r²SCAN+U predicts that the tin vanadium oxide SnVO₄ [Cmmm] (remark: without scattering by spins) has a κph,a (300 K, r2SCAN+U BTE) of 22.43 W/m-K, a lattice thermal conductivity along the b axis at room temperature (BTE, r2SCAN+U) of 16.27 W/m-K, a c-axis lattice thermal conductivity at room temperature from the Boltzmann transport equation with r2SCAN+U of 28.22 W/m-K, a phonon thermal conductivity κph in the direction where it is highest, from the Boltzmann equation with r2SCAN+U at room temperature of 28.22 W/m-K and a directionally averaged isotopically pure lattice thermal conductivity κ_lat at room temperature from the Boltzmann transport equation with r²SCAN+U of 22.71 W/m-K.

DFT (r2SCAN) predicts that intermetallic Rh₂NbGa [Fm3̄m] has a maximum on-site magnetic moment of 0.40 μB, a saturation magnetisation μ_0M_s of 0.22 T, an absolute spin polarisation at the Fermi level of 14 % and an energy change from FM to the most stable non-FM ordering of 7 meV per magnetic atom.

DFT (r2SCAN) gives the (100) surface of chalcopyrite BeSiAs2 [I-42d] a surface energy γ of 1.1 J m⁻².

DFT (r2SCAN) predicts that scheelite-type HoVO₄ has an ε(0) of 15. When HoVO4 (I41/amd) is measured, the static permittivity is 13.3 (polycrystal, microwave dielectric measurement).

r²SCAN+rVV10 predicts that ordered Mg₀.₂Hg₀.₈S [I4̄m2] has a rigidity modulus of 14 GPa and an elastic modulus (E) of 40 GPa.

r²SCAN+rVV10 gives the (210) surface of ZnBe3Te4 [P-43m] a surface energy γ of 0.7 J m⁻².

hybrid DFT (HSE06) predicts that the iron aluminum oxide FeAlO₃ [R3̄] (temperature: 300) has a four-phonon scattering fraction for heat-carrying phonons at room temperature (BTE, HSE06) of 3.7 % and a phonon mean free path at 50% cumulative lattice thermal conductivity at room temperature (BTE, HSE06) of 53.8 nm.

r²SCAN+rVV10 predicts that Cd2ZnTe2Se [I-4m2] has a mean atomic volume of 30 Å³/atom.